Calculated properties

C4H3F2N (Pbca), at 1 GPa by PET-OMat-S+D3(BJ) (machine-learned potential) → volume 10.0 Å³/atom; vs expt.: C4H3F2N (Pbca) at ambient pressure: volume = 10.40 Å³/atom (120 K, diffraction)